{"formula": "Sc10Ga3Ge3", "sg": "P-62m", "xc": "DFT-r2SCAN", "magnetisation [T]": 0.017, "spin polarisation at Fermi level [%]": 3}
{"formula": "γ-germanium(II) telluride", "sg": "Pnma", "xc": "r2SCAN+rVV10", "shear modulus [GPa]": 31.8, "Young's modulus [GPa]": 69.6, "Poisson ratio": 0.09, "density [g/cm³]": 6.22, "hydrostatic bulk modulus [GPa]": 25.9, "universal anisotropy index": 1.6, "expt.": "GeTe (R3m): shear modulus 20 GPa (resonant ultrasound spectroscopy at room temperature), Poisson's ratio 0.27 (resonant ultrasound spectroscopy at room temperature), density 6.14 g/cm³, bulk modulus 35 GPa (synchrotron powder XRD in a diamond anvil cell); GeTe (rhombohedral, R3m): Young's modulus 58.5 GPa (ceramic, 300 K, derived from ultrasonic sound velocities)"}
{"formula": "trigonal MgAu2ZnGa", "sg": "P3m1", "xc": "DFT-r2SCAN", "colour CIELAB (L*)": 79, "colour CIELAB (a*)": 3, "colour CIELAB (b*)": -5, "colour CIELAB (C*)": 5}
{"formula": "monoclinic Li2MnSiO4(CO3)", "sg": "P21/m", "xc": "r2SCAN+U", "volume [Å³/atom]": 11}
{"formula": "monoclinic CaPt8P2", "sg": "C2/m", "xc": "DFT-r2SCAN", "elastic constant (C11) [GPa]": 254, "elastic constant (C12) [GPa]": 162, "elastic constant (C13) [GPa]": 174, "elastic constant (C22) [GPa]": 251, "elastic constant (C23) [GPa]": 158, "elastic constant (C33) [GPa]": 271}
{"formula": "triclinic C4H20B6N2O14", "sg": "P-1", "xc": "r2SCAN+rVV10 shifted to the HSE06 gap", "refractive index at long wavelengths": 1.54, "electronic permittivity": 2.36, "refractive index at 589 nm": 1.55, "birefringence at long wavelengths": 0.070, "birefringence at 589 nm": 0.072, "Abbe number": 87}
{"formula": "tetragonal InSn2Bi", "sg": "P4/mmm", "xc": "r2SCAN+rVV10", "states at Fermi level with spin-orbit coupling [per eV per atom]": 0.36}
{"formula": "monoclinic Zr6Sb2N", "sg": "C2/m", "xc": "DFT-r2SCAN", "formation energy [eV/atom]": -0.9}